DFT results

chalcopyrite ZnSiP2 was studied in PET-OMAD, Reuss's bound at 300 K, on a structure that the potential relaxed and DFT didn't, where its bulk modulus equals 87 GPa. As measured, it has a bulk modulus of 97.5 GPa (powder).
Within BEEF-vdW, with its ensemble's spread, L21 Ru2VSi is found to have an E_f of -0.56 eV atom⁻¹.
cubic Fe3O4 was studied in r2SCAN+rVV10 (remark: without LO-TO splitting), where its highest-frequency Γ mode without LO–TO splitting equals 669 cm⁻¹. Measurements on it find a highest zone-centre phonon of 664.9 cm⁻¹ (inverse spinel, A1g Raman mode, Raman spectroscopy).
α-InCl was studied in vdW-DF3-opt2, where its E_f equals -0.98 eV atom⁻¹. Experiment gives InCl (P213) a formation enthalpy of -186.2 kJ/mol, or -0.9649 eV/atom (cubic, 298 K).
Heusler Fe2MnSi was studied in PBEsol, where its V/N equals 10.5 Å3/atom. As measured, it has a volume of 10.92 Å³/atom (diffraction).
Within LAK, RhSb3 (Im-3) is found to have an elastic stiffness coefficient c33 of 159 GPa, an elastic stiffness coefficient c44 of 47.4 GPa and an elastic stiffness coefficient c66 of 47.4 GPa.
tetragonal rutile SnO2 was studied in r2SCAN+D4, where its V/N equals 12.0 Å3/atom. Experiment gives it a volume of 11.97 Å³/atom (diffraction).
In4Se3 (Pnnm) was studied in PBE, where its cell parameter a equals 12.556 angstrom, its b-axis length equals 15.687 angstrom and its lattice parameter c equals 4.175 angstrom. When it is measured, a = 15.29, b = 12.307, c = 4.081 Å (orthorhombic layered, powder XRD, on the paper's own axes).
Within r2SCAN+rVV10, KYbSiS4 (P21) is found to have an Yb spin moment of 0.72 μ_B.
rhombohedral BiFeO3 was studied in HSE06, where its computed bandgap equals 3.55 eV.
thio-LISICON Li4GeS4 was studied in LDA, where its V/N equals 17.4 Å3/atom. When it is measured, the volume is 18.59 Å³/atom (diffraction).
Within HSE06+D3, Na2ZnGe2Se6 (I4/mcm) is found to have an E_f of -0.72 eV atom⁻¹.
Within PBE0, tetragonal KN3 is found to have an E_f of -0.06 eV atom⁻¹. Measurements on KN3 (I4/mcm) find a formation enthalpy of -1.4 kJ/mol (298 K).
9R-BaRuO3 (R-3m) was studied in rVV10, where its cell parameter a equals 5.798 angstrom and its lattice parameter c equals 21.960 angstrom. As measured, it has a = 5.75, c = 21.6 Å (9R, ceramic).
KSb (P21/c) was studied in rev-vdW-DF2, where its V/N equals 37.8 Å3/atom. When KSb (P21/c) is measured, the volume is 37.39 Å³/atom (diffraction).
Within HSE06, Heusler Ru2MnGe (remark: in its own antiferromagnetic order) is found to have a magnetization M of 0.00 μ_B/atom.
sanmartinite (ZnWO4) was studied in HSEsol (remark: without LO-TO splitting), where its highest-frequency Γ mode without LO–TO splitting equals 940 cm⁻¹. When it is measured, the highest zone-centre phonon is 908 cm⁻¹ (wolframite, monoclinic, powder, 300 K, Raman scattering).
double perovskite Cs2NaFeCl6 was studied in HSE06, where its E_f equals -1.75 eV atom⁻¹.
Within HSE06, Ba2YGaTe5 (Cmc21) is found to have a computed bandgap of 1.17 eV. As measured, it has a band gap of 1.08 eV (powder, diffuse reflectance).
Within AM05, BiCdO2Cl (P21/m) is found to have a V/N of 19.9 Å3/atom. Measurements on it find a volume of 18.65 Å³/atom (293 K, diffraction).
C15 NbCo2 (Fd-3m) was studied in optB86b-vdW, where its V/N equals 12.4 Å3/atom. Experiment gives NbCo2 (Fd-3m) a volume of 12.95 Å³/atom (diffraction).
Within PBE0, orthorhombic ZnSb is found to have a cell parameter a of 6.209 angstrom, a b-axis length of 7.772 angstrom and a lattice parameter c of 8.162 angstrom. In experiments on ZnSb (Pbca), a = 6.162 Å (orthorhombic ZnSb, single crystal, 9 K, single-crystal XRD, on the paper's own axes).
Within HSE06+D3, 2H-WSe2 is found to have a computed bandgap of 1.21 eV. In experiments on it, the band gap is 1.2 eV (layer-type).
alpha-WC was studied in revPBE, where its E_f equals -0.11 eV atom⁻¹. In the lab, it shows a formation enthalpy of -40.2 kJ/mol (298 K).
cubanite (CuFe2S3) (Pnma) was studied in AM05 (remark: it relaxed far from the starting structure), where its V/N equals 14.9 Å3/atom. In experiments on it, the volume is 18.65 Å³/atom (diffraction).
Within r2SCAN+rVV10, cubic Cs2AgBiCl6 is found to have a bulk modulus of 32 GPa.
Within r2SCAN-L, PdTe2 (P-3m1) is found to have a cell parameter a of 4.081 angstrom and a lattice parameter c of 5.321 angstrom. In experiments on it, a = 4.024, c = 5.113 Å (113 K, diffraction).
K2CuIn3Se6 (C2/c) was studied in revPBE, where its V/N equals 32.2 Å3/atom. As measured, it has a volume of 28.88 Å³/atom (293 K, diffraction).
Within vdW-DF2, Reuss's bound, as under hydrostatic pressure, YBCO (Ba2YCu3O7) is found to have a bulk modulus of 91 GPa. In the lab, it shows a bulk modulus of 106 GPa (powder, 0 K, ultrasonic pulse-echo).
monoclinic Cu2SnS3 was studied in rVV10, where its V/N equals 20.9 Å3/atom. Measurements on it find a volume of 20.11 Å³/atom (diffraction).
cubic KCoF3 was studied in PBE, where its Co spin moment equals 2.49 μ_B. Experiment gives it an ordered moment of 3.3 μB (perovskite, for Co).
MoSi2-type Hf2Cu (I4/mmm) was studied in OFR2, where its E_f equals -0.15 eV atom⁻¹.